When a sheet of BN (+2.4% biaxial strain in its plane) is calculated with PBEsol (remark: without LO-TO splitting), the highest zone-center phonon frequency is 1236 cm-1.

We ran PET-OMat-S (machine-learned potential) on CrSe2O6 [P21/c] (remark: without LO-TO splitting) and found that its highest zone-center phonon frequency is 964 cm-1.

When In$_7$N$_4$P$_3$ [R3m, rhombohedral] is calculated with PET-MAD-S 1.6 (machine-learned potential) (remark: without LO-TO splitting), the highest zone-center phonon frequency is 564 cm-1.

We ran PBEsol on InScN$_2$ [P3m1, trigonal] (uniaxial strain ε = -1% along [1$\bar{1}$00]) (remark: without LO-TO splitting) and found that its highest zone-center phonon frequency is 564 cm-1.

When CdZnO2 [R3m] (-1% biaxial strain in the (11-20) plane) is calculated with SevenNet-l3i5+D3(BJ) (machine-learned potential) (remark: without LO-TO splitting), the highest zone-center phonon frequency is 543 cm-1.

We ran PBEsol on Y$_4$As$_2$Se$_3$ [P$\bar{6}$m2, hexagonal] (remark: without LO-TO splitting) and found that its highest zone-center phonon frequency is 247 cm-1.

Experiment gives Ge3Si7 (alloy, Fd-3m) a highest zone-centre phonon of 499 cm⁻¹ (film, Raman). When Ge$_3$Si$_7$ [Cm, monoclinic] is calculated with SevenNet-l3i5 (machine-learned potential) (remark: without LO-TO splitting), the highest zone-center phonon frequency is 450 cm-1.

When C$_5$Si [P3m1, trigonal] ((0001) biaxial strain, ε$_∥$ = +1.5%, ε$_⊥$ = 0) is calculated with PBEsol (remark: without LO-TO splitting), the highest zone-center phonon frequency is 1220 cm-1.

We ran SevenNet-l3i5 (machine-learned potential) on Pb$_2$YNbO$_6$ [Fm$\bar{3}$m, cubic] (using the Ba$_2$YNbO$_6$ cell parameters) (remark: without LO-TO splitting) and found that its highest zone-center phonon frequency is 756 cm-1.

When a free-standing 2D crystal of WMoTe$_4$ is calculated with SevenNet-0 (machine-learned potential) (remark: without LO-TO splitting), the highest zone-center phonon frequency is 221 cm-1.

When ZnSnO2 [P4mm] is calculated with PBEsol+D3 (remark: without LO-TO splitting), the highest zone-center phonon frequency is 525 cm-1.

When LiBiCl6 [R-3] (+1% uniaxial strain along [0001]) is calculated with PET-OMat-S (machine-learned potential) (remark: without LO-TO splitting), the highest zone-center phonon frequency is 258 cm-1.